DFT results

PW91 gives germanium-IV (110) (hydrogen-terminated film, 7.4 Å thick) an electron affinity of 4.08 eV.
PBEsol gives triclinic CdHg3Zn2Te6 (P1) an E_form of -0.26 eV atom⁻¹.
revTPSS gives a Ge substitutional on As in trigonal In3AsSb2 (P-3m1) (1 out of 4) (remark: doubtful: it includes the strain energy of another functional's geometry) a substitution energy E_sub of 0.52 eV.
PBE+D3(BJ) predicts that a 2D sheet of monoclinic HfTaSe4 (C2/m) (3 monolayers) has a cleavage energy E_cl of 0.56 J/m2.
PBE gives tetragonal Nb2CN (110) (P4/mmm) (d_slab = 4.4 Å) an electronic density of states near the Fermi level (within about 0.2 eV) of 0.604 states/eV per atom.
When undoped HfSiO4 (amorphous) is measured, the band gap is 6.0 eV. RPBE gives Zr substituting for Hf in HfSiO4 (I41/amd) (1 in 6) a theoretical max. energy gap near E_F of 4.583 eV and a theoretical energy gap between occupied and unoccupied states of 4.583 eV.
vdW-DF-cx gives a thin (0001)-oriented layer of titanium (≈12-Å-thick layer) an electronic density of states near the Fermi level (within about 0.2 eV) of 1.430 states/eV per atom.
HSE06 gives monoclinic ScCu2InO4 (010) (C2/m) (d_slab = 8.1 Å) a theoretical energy band gap of 1.94 eV.
As measured, Si3N4 (phase not stated) has a mean surface energy of 1.8 J/m² (powder, clean, not oxidised). SevenNet-0 (machine-learned potential) predicts that β-silicon nitride (0001) (d_slab = 7.3 Å) has a surface energy of 2.65 J/m2.
r²SCAN gives a neutral vacant Si site (site 2 of 2) in monoclinic SnSi4Ge5 (Cm) (supercell size: 30 atoms, reference: pure elements) (remark: doubtful: it includes the strain energy of another functional's geometry) a formation enthalpy of 2.89 eV.
r²SCAN predicts that triclinic Cd6Hg2MgZnSe10 (P1) has an E_form of -0.73 eV atom⁻¹.
PBE gives cubic indium nitride (110) (F-43m) (d_slab = 7.1 Å) a nearest-neighbor distance averaged over all atoms of 2.129 Å, a slab thickness between the outermost nuclei of 5.464 Å and a minimum distance between any two atoms of 2.087 Å.
PBEsol gives trigonal SnGe (11-20) (P3m1) (hydrogen-terminated film, 4.3 Å thick) a VBM depth below vacuum of 4.92 eV.
PBE+D3(BJ) gives a 2D sheet of monoclinic SnMoS2Se2 (Cm) (2 monolayers) a theoretical energy band gap of 0.00 eV.
r²SCAN gives the (110) surface of SnSeS (Imma) (8.0 Å film) a surface energy of 0.33 J/m2.
PBEsol gives a Ge substitutional on Al (next to 6 Al, 2 Cu, 2 Mo and 2 W) in tetragonal WMoCuAl5 (P4/mmm) (with 20% germanium) (remark: doubtful) an electronic density of states near the Fermi level (within about 0.4 eV) of 0.391 states/eV per atom.
In the lab, CdS (P63mc) shows a volume of 25.12 Å³/atom (diffraction). PBE+D3(BJ) predicts that wurtzite cadmium sulfide (P63mc) has a cell volume per atom of 25.6 Å3/atom.
PBEsol predicts that tetragonal TiSnO4 (I41/a) has a calculated density of 6.001 g/cc, a nearest-neighbor distance averaged over all atoms of 1.898 Å, an a of 4.914 Å, a lattice parameter c of 10.57 Å and a mean separation ⟨d⟩ between tin and its 8 closest neighbors of 2.206 Å.
PBEsol predicts that cubic BST50 (Fm-3m) has a cell volume per atom of 12.2 Å3/atom.
r²SCAN gives a Bi substitutional on Ge (site 1 of 2) in tetragonal HfZrGe2O8 (I-4) (1 out of 4) a theoretical max. energy gap near E_F of 2.438 eV and a theoretical energy gap between occupied and unoccupied states of 0.174 eV.
LDA gives rhombohedral ZrTaC2 (11-20) (R-3m) (d_slab = 9.6 Å) a theoretical energy band gap of 0.00 eV.
r²SCAN predicts that a neutral vacant Pt site (4-fold site) in orthorhombic Pt3ZnO6 (Cmmm) (30-atom supercell) has an avg. 1NN radial relaxation around the defect (+ outward, − inward) of -0.018 Å and a maximum displacement of a host atom from its unrelaxed position of 0.431 Å.
PBEsol predicts that orthorhombic InGaAlSb3 (Imm2) (biaxially strained by +2% in the (100) plane (tetragonal {100})) has an a of 4.378 Å, a unit-cell edge length b of 4.525 Å and a lattice parameter c of 19.16 Å.
PBE gives a Li substitutional on Zn in tetragonal MgZnF4 (P-421m) (1 out of 4) (remark: doubtful) a net spin magnetisation per cell of 0.999 Bohr magnetons.